Computed values

compound, space group, case, theory, remark, highest Γ-point phonon frequency [cm-1], observed
NaCaMgInBr6, "R3, #146", -, r²SCAN, without LO-TO splitting, 220, -
TiPtAuAg, "I-4m2, #119", -, EAM (force field), without LO-TO splitting, 228, -
LaAgCdSb2, "P3m1, #156", "+4.5% shear, axes [11-20] and [1-100]", HSE06, without LO-TO splitting, 143, -
palladium diselenide, "P21/c, #14", -, LDA, doubtful: it relaxed to a cell whose proportions differ from the given one's by over 8%; without LO-TO splitting, 225, "PdSe2 (orthorhombic puckered pentagonal layered, Pbca): highest zone-centre phonon = 271.5 cm⁻¹ (300 K, Raman)"
Y3FeSb, "Pm-3m, #221", -, PBEsol, without LO-TO splitting, 177, -
half-Heusler VNiSb, -, pressure: 2.5 GPa, r²SCAN, doubtful: the result may have an error that comes from the set-up or the analysis; without LO-TO splitting, 217, -
zirconium disulfide, "R-3m, #166", pressure: 0.5 GPa, rev-vdW-DF2, without LO-TO splitting, 317, "ZrS2 (1T trigonal (phase I), P-3m1) at ambient pressure: highest zone-centre phonon = 332.7 cm⁻¹ (powder, Raman scattering)"
Zr2MoPd, "Fm-3m, #225", -, PET-OMat-S (machine-learned potential), without LO-TO splitting, 191, -